Simulation summary

Within PBE+D3, the (110) surface plane of beta-brass (ZnCu) (Pm-3m) (slab thickness = 12.3 Å) is found to have a work function of 4.65 eV. Within DFT-PBEsol, a thin film exposing the (10-10) face of Ta2C (thickness ≈ 8 Å) is found to have a work function of 3.76 eV. Within DFT-r2SCAN, the tetragonal Al2NiTi (100) surface (I4/mmm) (slab thickness = 4.3 Å) is found to have a work function of 4.27 eV. Within DFT-PBE, the orthorhombic NbHfC2 (010) surface (Pmmn) (slab thickness = 9.1 Å) is found to have a work function of 3.69 eV. Within DFT (LDA), a thin film exposing the (100) face of InAg (roughly 7 angstroms thick, using the ordered phase's crystallographic axes, outermost indium atoms replaced by bismuth) is found to have a work function of 4.42 eV. Within DFT-PBEsol, the orthorhombic ordered In0.2Ga0.6Al0.2As (010) surface (Imm2) (slab thickness = 6.1 Å) (remark: doubtful) is found to have a work function of 4.88 eV. the orthorhombic Zr4CN (010) surface (Cmmm) (slab thickness = 7.7 Å) was studied in optB86b-vdW, where its work function equals 3.38 eV. Within DFT-PBE, the (111) surface of Rh (Fm-3m) (6.6 Å film) is found to have a work function of 5.06 eV. When it is measured, the work function is 5.4 eV (fcc, (111) face). Within vdW-DF, the monoclinic ordered Hf0.5Zr0.5Si (100) surface (P21/m) (slab thickness = 15.9 Å) is found to have a work function of 3.41 eV. Within DFT-PBEsol, the (100) surface of Co2InSb (P21) (9.9 Å film) is found to have a work function of 4.22 eV. the C40 CrSi2 (0001) surface (slab thickness = 8.4 Å) was studied in LAK, where its work function equals 4.15 eV. In the lab, CrSi2 (P6222) shows a work function of 3.9 eV (approximate mid-value of reported values). The (110) surface of NiFe (P4/nmm) (5.3 Å film) was studied in DFT (LDA), where its work function equals 4.62 eV. Within DFT-PBE, the monoclinic AlAu (010) surface (P21/m) (slab thickness = 8.7 Å) is found to have a work function of 4.19 eV. The (110) surface of CsCl-type IrGa (Pm-3m) (4.3 Å film) was studied in DFT-PBE, where its work function equals 4.90 eV. the hexagonal SnKAs (10-10) surface (P63mc) (slab thickness = 14.2 Å) was studied in DFT (LDA), where its work function equals 3.53 eV. Within DFT-PBEsol, the tetragonal Al2CuNi (110) surface (P4/mmm) (slab thickness = 6.1 Å) is found to have a work function of 4.71 eV.